At the r2SCAN level, Ca4HgCdPb2 in No. 166 shows a V/N of 28.5 Å^3/atom.
According to r2SCAN, Mn12Zn4CN3 in No. 123 has a V/N of 12.4 Å^3/atom.
At the r2SCAN level, Sr5In2Sn in I4/mcm shows a V/N of 38.8 Å^3/atom.
According to r2SCAN, V12Ga3P in No. 47 has a V/N of 13.3 Å^3/atom.
At the r2SCAN level, ZrIrPtZn in No. 119 shows a V/N of 15.9 Å^3/atom.
According to r²SCAN+rVV10, Sr2Au4SnSb3 in P-4m2 has a V/N of 25.2 Å^3/atom.
At the r2SCAN level, SrP7 in P21/c shows a V/N of 22.1 Å^3/atom.
At the r2SCAN level, CuSc7Cl12 in No. 148 shows a V/N of 22.9 Å^3/atom.
At the r²SCAN+rVV10 level, VOF3 in No. 14 shows a V/N of 12.7 Å^3/atom. As measured, VOF3 (P21/c) has a volume of 13.02 Å³/atom (183 K, diffraction).
At the r2SCAN level, CmVS3 in No. 62 shows a V/N of 18.9 Å^3/atom.
According to r2SCAN, Sr3Ca2Pd2 in C2/m has a V/N of 34.4 Å^3/atom.
At the r²SCAN+rVV10 level, Ba13Sn8Si6P22 in No. 121 shows a V/N of 27.1 Å^3/atom.
At the r2SCAN level, La2Co2In in No. 65 shows a V/N of 24.0 Å^3/atom.
According to r2SCAN, Mg2CoSn2 in No. 11 has a V/N of 21.0 Å^3/atom.
According to r2SCAN, K4U3TiN8 in No. 5 has a V/N of 16.4 Å^3/atom.
At the r2SCAN level, MgSO3 in No. 14 shows a V/N of 12.5 Å^3/atom.
According to r²SCAN+U, InTiF4 in C2/c has a V/N of 15.2 Å^3/atom.
At the r2SCAN level, La4Zn2Al in No. 166 shows a V/N of 28.9 Å^3/atom.
At the r²SCAN+U level, Pb2Cu7(AsO4)6 in No. 2 shows a V/N of 12.5 Å^3/atom.
At the r2SCAN level, La2NiCu5 in No. 63 shows a V/N of 17.8 Å^3/atom.
According to r²SCAN+rVV10, C8H16CuN8Ni in P-1 has a V/N of 9.3 Å^3/atom. In the lab, it shows a volume of 10.11 Å³/atom (diffraction).
At the r2SCAN level, Mg2Ir in No. 140 shows a V/N of 18.6 Å^3/atom.
At the r2SCAN level, FeOsTe4 in No. 10 shows a V/N of 22.3 Å^3/atom.
According to r2SCAN, Na4NiU3N8 in No. 12 has a V/N of 14.0 Å^3/atom.